Simulation summary

Pt4PdNi (Cmmm, No. 65); r²SCAN; net magnetic moment: 0.33 μB/atom
W2VO6 (P4_2/mnm, No. 136); r²SCAN; net magnetic moment: 0.31 μB/atom
indium bismuthide (P-6m2, No. 187), +2% uniaxial strain along [0001]; rev-vdW-DF2 (remark: doubtful: the k-mesh, or the interpolation on it, may be too coarse); density of states within about 0.2 eV of the Fermi level: 0.541 states/eV per atom
BaGa2GeO6 (R-3, No. 148); GGA-PBEsol; shear modulus (Hill average): 50.84 GPa; Young's modulus (Hill average): 132.4 GPa; elastic constant C11: 257.8 GPa; elastic constant C12: 88.57 GPa; elastic constant C13: 40.53 GPa
Al6P4SbAs (C222, No. 21); PBEsol+D3(BJ) (remark: doubtful: it includes the strain energy of another functional's geometry); formation energy: -0.37 eV/atom
Mn2SiSe4 (I-42m, No. 121); r²SCAN (remark: doubtful: it relaxed to a cell whose proportions differ from the given one's by over 8%); hole mass (harmonic mean over directions): 1.519 m_e; shear modulus (Hill average): 13.72 GPa; Young's modulus (Hill average): 36.23 GPa; largest spin moment on one atom: 4.377 μB; Poisson's ratio (Hill average): 0.321
Hf9Ta2NbO3 (P-3m1, No. 164), -2.25% uniaxial strain along [0001], other dimensions held; GGA-PBEsol; calculated band gap: 0.00 eV
double perovskite Sr2CrNbO6, spins alternating (111) planes; GGA-PBEsol; largest spin moment on one atom: 2.518 μB; energy relative to the ferromagnetic start: -83.57 meV per Cr atom
ordered Li3As0.5P0.5 (P-6m2, No. 187); DFT-LDA; calculated smallest direct gap: 2.028 eV
Sc4CoCu3 (P4/mmm, No. 123); GGA-PBEsol; formation energy: -0.29 eV/atom
copper indium diselenide (R3m, No. 160); HSE; calculated band gap: 0.00 eV; vs lab value: CuInSe2 (phase not stated): band gap = 1.05 eV (direct, low temperature)
HfMoSnS6 (Cm, No. 8); rev-vdW-DF2; volume: 21.0 Å³/atom
Li10SiP2Se12 (P4_2mc, No. 105), -0.5% uniaxial strain along [100]; GGA-PBEsol; calculated smallest direct gap: 1.361 eV
BaAuSn (P-6m2, No. 187); DFT-LDA; volume: 28.3 Å³/atom
Mo4AuGeC2 (P-6m2, No. 187), -0.8% uniaxial strain along [11-20]; r²SCAN; density of states within about 0.2 eV of the Fermi level: 0.532 states/eV per atom; energy relative to the unstrained cell: 0.584 meV/atom; uniaxial stress, positive in tension: -1.722 GPa
C5H6N2O4 (P-1, No. 2), +3% biaxial strain in the (010) plane, other dimensions held; HSE06+D3; calculated band gap: 4.99 eV
TiZrSnSe6 (P312, No. 149); r²SCAN (remark: doubtful: the gap is so narrow that the bands may be crossed or inverted); calculated smallest direct gap: 0.330 eV
C12H14N4O6Zn (P-1, No. 2), at 2 GPa; rVV10; lowest optical phonon at the zone centre (negative if imaginary): 41.87 cm⁻¹
anti-CdCl2-type cesium monoxide; MACE-MPA-0 (machine-learned potential); volume: 38.3 Å³/atom; vs lab value: volume = 33.10 Å³/atom (diffraction)
tin(II) fluoride (P4/nmm, No. 129), on the lattice of PbF2; HSE; calculated band gap: 4.26 eV
Au4AgPd (C2/m, No. 12); r²SCAN; formation energy: -0.09 eV/atom
C14H12O8S4 (P-1), +1% uniaxial strain along [001], other dimensions held; r2SCAN+D3(BJ); mean distance to the nearest neighbour: 1.250 Å; shortest distance from S to its first shell of neighbours: 1.737 Å; longest distance from S to its first shell of neighbours: 1.758 Å
NaAg2AlF6 (Fm-3m, No. 225); GGA-PBEsol; mean electron effective mass: 0.45 m_e
Co2N (P-31m); r²SCAN; lattice constant a: 4.675 Å; lattice constant c: 4.221 Å; density: 8.223 g/cm³; mean distance to the nearest neighbour: 1.882 Å; vs lab value: Co2N (Pnnm): density = 7.66 g/cm³ (X-ray density)